Calculated properties

PBE+U predicts that Pr3Mn4PbO12 [Pm] has an enthalpy of formation of -2.6 eV/atom.
PBE predicts that Au4InGe [P-6m2] has an enthalpy of formation of 0.0 eV/atom.
PBE gives N3NbTa2 [Imm2, #44] (remark: doubtful: it includes the strain energy of another functional's geometry) an enthalpy of formation of -1.4 eV/atom.
PBE predicts that B2Te5 [I4/m] has an enthalpy of formation of 0.2 eV/atom.
SevenNet-l3i5 (machine-learned potential) gives ordered PbSe0.5Te0.5 [R3m, #160] an enthalpy of formation of -0.3 eV/atom.
r2SCAN predicts that LuAlO3 (LuAP) [R-3c, #167] has an enthalpy of formation of -3.6 eV/atom.
PBE gives Se6Ta3Te2W [P3m1, #156] (remark: doubtful: it includes the strain energy of another functional's geometry) an enthalpy of formation of -0.6 eV/atom.
PET-OMat-S (machine-learned potential) predicts that ZnS [P3m1] has an enthalpy of formation of -0.8 eV/atom. Experimentally, ZnS (phase not stated) has a formation enthalpy of -205.98 kJ/mol (298.15 K).
vdW-DF-cx gives HfO5W [I4mm, #107] an enthalpy of formation of -2.7 eV/atom.
LDA gives Co3CrSe4Tl2 [P-4m2, #115] (remark: doubtful: it includes the strain energy of another functional's geometry) an enthalpy of formation of -0.1 eV/atom.
PBE predicts that As4CdIn4S [R3m, #160] has an enthalpy of formation of -0.3 eV/atom.
PBE+D3(BJ) predicts that AlPO4 [I-42m] has an enthalpy of formation of -2.3 eV/atom. Experiment gives AlPO4 (phase not stated) a formation enthalpy of -1733.8 kJ/mol, or -2.9949 eV/atom (single crystal, 298 K).
PBE predicts that zinc blende Si0.5Ge0.5 has an enthalpy of formation of 0.0 eV/atom.
PBE predicts that a freestanding sheet of P2O3 (phosphorus trioxide) has an enthalpy of formation of -1.4 eV/atom.
MACE-MPA-0 (machine-learned potential) predicts that LaLu2O6Sc [P3m1, #156] has an enthalpy of formation of -3.6 eV/atom.
PBEsol gives NiInSn2 [P-6m2] an enthalpy of formation of -0.1 eV/atom.
PET-OMAD-S (machine-learned potential) gives In2AlN2Sb [P3m1] an enthalpy of formation of -0.2 eV/atom.
PBEsol predicts that CoNiTe2 [P-3m1, #164] has an enthalpy of formation of -0.2 eV/atom.
TPSS predicts that GeS (germanium monosulfide) [Cmcm, #63] (remark: doubtful: it includes the strain energy of another functional's geometry) has an enthalpy of formation of -0.3 eV/atom. Experiment gives GeS (Pnma) a formation enthalpy of -69 kJ/mol, or -0.358 eV/atom (298 K).
PBEsol gives Nb2O5 (niobium pentoxide) [I4/mmm, #139] an enthalpy of formation of -2.6 eV/atom. In the lab, Nb2O5 (phase not stated) shows a formation enthalpy of -1940 kJ/mol.
LDA gives cubic HfO2 [Fm-3m] (remark: doubtful: it includes the strain energy of another functional's geometry) an enthalpy of formation of -3.9 eV/atom. In experiments on HfO2 (phase not stated), the formation enthalpy is -1113 kJ/mol (298 K).
PBEsol gives ordered Cd0.5Zn0.5Te [P-4m2, #115] an enthalpy of formation of -0.4 eV/atom.
r2SCAN+D3(BJ) predicts that wurtzite lithium fluoride has an enthalpy of formation of -3.1 eV/atom. Measurements on LiF (Fm-3m) find a formation enthalpy of -616 kJ/mol (298 K).
PBE gives BiCa2LiO4 [P4/mmm, #123] an enthalpy of formation of -1.7 eV/atom.
PBE+rVV10L predicts that ordered Ge0.9Sn0.1 [Imm2, #44] (remark: doubtful: it includes the strain energy of another functional's geometry) has an enthalpy of formation of 0.0 eV/atom.
PBEsol gives ordered Sc0.5Ga0.5N [C2, #5] (remark: doubtful: it includes the strain energy of another functional's geometry) an enthalpy of formation of -1.1 eV/atom.
PBEsol predicts that SnGeSTe [R3m] has an enthalpy of formation of -0.3 eV/atom.
PBEsol gives CNTiW [P3m1, #156] (remark: doubtful: it includes the strain energy of another functional's geometry) an enthalpy of formation of -0.6 eV/atom.
PBEsol predicts that cubic perovskite YAlO3 [Pm-3m] has an enthalpy of formation of -3.3 eV/atom. When YAlO3 (perovskite, Pnma) is measured, the formation enthalpy is -1813.4 kJ/mol (298 K).
r2SCAN predicts that LiInO2 (lithium indium oxide) [P6_3/mmc, #194] (remark: doubtful: it includes the strain energy of another functional's geometry) has an enthalpy of formation of -1.9 eV/atom.
PBEsol predicts that SnTiMoTe6 [Cm] (remark: doubtful: it includes the strain energy of another functional's geometry) has an enthalpy of formation of -0.3 eV/atom.
r2SCAN predicts that InTe (indium monotelluride) [P6_3/mmc, #194] (remark: doubtful: it includes the strain energy of another functional's geometry) has an enthalpy of formation of -0.4 eV/atom. Experiment gives InTe (I4/mcm) a formation enthalpy of -71.2 kJ/mol, or -0.369 eV/atom (298.15 K, direct synthesis in a calorimetric bomb).